Task: estimate the r2SCAN result for Ca2Pt2Ga (space group C2/c).
Answer: magnetic moment per atom 0.0 μ_B/atom

Task: estimate the r2SCAN result for orthorhombic Sc₂PtGe (space group Amm2).
Answer: magnetic moment per atom 0.0 μ_B/atom

Q: What does r²SCAN+rVV10 give for tetragonal Rb₂SnTe₅ (space group I4/mcm)?
A: The magnetic moment per atom is 0.0 μ_B/atom.

Q: What does r²SCAN+rVV10 give for tetragonal ordered Mg₀.₄Cd₀.₂Zn₀.₄Te (space group I4̄m2)?
A: The magnetic moment per atom is 0.0 μ_B/atom.

Task: estimate the rev-vdW-DF2 result for orthorhombic Cl (space group Cmce).
Answer: magnetic moment per atom 0.0 μ_B/atom

Q: What does r2SCAN give for triclinic Sr₅Cr₂N₇ (space group P1̄)?
A: The magnetic moment per atom is 0.0 μ_B/atom.

Q: What does r2SCAN give for cubic PdAsS (space group P2₁3)?
A: The magnetic moment per atom is 0.0 μ_B/atom.

Q: What does HSE06 give for rhombohedral CdGa₄Sb₄S (space group R3m)?
A: The magnetic moment per atom is 0.0 μ_B/atom.

Q: What does r²SCAN+rVV10 give for ZnInAsS (space group R3m)?
A: The magnetic moment per atom is 0.0 μ_B/atom.

Task: estimate the HSE06 result for monoclinic HfTeO₅ (space group C2/c).
Answer: magnetic moment per atom 0.0 μ_B/atom

Q: What does r2SCAN give for rhombohedral ordered GeTe₀.₇₅S₀.₂₅ (space group R3m)?
A: The magnetic moment per atom is 0.0 μ_B/atom.

Q: What does HSE06 give for tetragonal ordered CuIn₀.₅Al₀.₅Se₂ (space group I4̄)?
A: The magnetic moment per atom is 0.0 μ_B/atom.

Task: estimate the r2SCAN result for chalcopyrite TlCuS₂.
Answer: magnetic moment per atom 0.0 μ_B/atom

Task: estimate the r2SCAN result for orthorhombic SmMn₂ (space group Cmcm) (remark: 4f moments left out).
Answer: magnetic moment per atom 0.0 μ_B/atom

Q: What does HSEsol give for CdAsP (space group Pna21)?
A: The magnetic moment per atom is 0.0 μ_B/atom.

Q: What does r2SCAN give for orthorhombic Ca₂NiGaO₅ (space group Ima2)?
A: The magnetic moment per atom is 0.1 μ_B/atom.

Q: What does r2SCAN give for Ba5Al6O14 (space group Cmc21)?
A: The magnetic moment per atom is 0.0 μ_B/atom.

Task: estimate the r2SCAN result for hexagonal CrNiAs (space group P6̄2m).
Answer: magnetic moment per atom 1.1 μ_B/atom
Experiment gives it a saturation moment per atom of 0.3713 μB (powder, 4.2 K, SQUID magnetometry).

Task: estimate the r2SCAN result for cubic PtSnSe (space group P2₁3).
Answer: magnetic moment per atom 0.0 μ_B/atom

Q: What does HSE06 give for monoclinic NaLa₅Mg₄W₄O₂₄ (space group Cm)?
A: The magnetic moment per atom is 0.0 μ_B/atom.

Task: estimate the r2SCAN result for Li5MoO5 (space group C2/m).
Answer: magnetic moment per atom 0.0 μ_B/atom

Task: estimate the r²SCAN+rVV10 result for cubic MnCo (space group Pm3̄m).
Answer: magnetic moment per atom 2.0 μ_B/atom

Task: estimate the r2SCAN result for orthorhombic ordered Zr₄.₅Ti₀.₅In (space group Pmmm).
Answer: magnetic moment per atom 0.0 μ_B/atom

Q: What does r2SCAN give for RbMgPO4 (space group Pna21)?
A: The magnetic moment per atom is 0.0 μ_B/atom.

Task: estimate the r²SCANh result for antifluorite Na₂O.
Answer: magnetic moment per atom 0.0 μ_B/atom

Task: estimate the optB86b-vdW result for orthorhombic SrPdIn₂ (space group Cmcm).
Answer: magnetic moment per atom 0.0 μ_B/atom

Task: estimate the r2SCAN result for Nb2GeC MAX phase (space group P63/mmc).
Answer: magnetic moment per atom 0.0 μ_B/atom

Q: What does r²SCAN+rVV10 give for monoclinic CaZrSi₂O₇ (space group C2)?
A: The magnetic moment per atom is 0.0 μ_B/atom.

Task: estimate the rev-vdW-DF2 result for MnP-type PtGe.
Answer: magnetic moment per atom 0.0 μ_B/atom

Q: What does HSE06 give for monoclinic SrMo₅O₈ (space group P2₁/c)?
A: The magnetic moment per atom is 0.0 μ_B/atom.

Task: estimate the r2SCAN result for trigonal Mn₂Co₃Si (space group P3̄m1).
Answer: magnetic moment per atom 1.5 μ_B/atom

Task: estimate the r2SCAN result for tetragonal Cu₂InBSe₄ (space group I4̄2m).
Answer: magnetic moment per atom 0.0 μ_B/atom